r2SCAN, at 0 K, by one route run on orthorhombic NBT (Amm2) finished: spontaneous polarisation = 92.0 μC/cm²; vs experimental value: Bi0.5Na0.5TiO3 (alloy, rhombohedral perovskite, R3c): spontaneous polarisation 40 μC/cm² (298 K, approximate)
r2SCAN, of the electrons alone, at long wavelengths run on tetragonal rubidium hexafluorobismuthate (P42/m) finished: refractive index = 1.435, birefringence = 0.000
DFT-HSE06 run on β-antimony(III,V) oxide finished: theoretical least direct gap = 3.65 eV; vs experimental value: SbO2 (Pna21): band gap 3.26 eV (powder, UV-vis absorption at room temperature)
r2SCAN+rVV10 run on ScCuAs2 (P4/nmm) finished: share of sunlight that a flat surface absorbs = 42 %, plasmonic quality −ε1/ε2 at 1550 nm = 0.86, reflectance at 1550 nm = 71 %, contrast of the reflectance between polarisations at 1550 nm = 40 points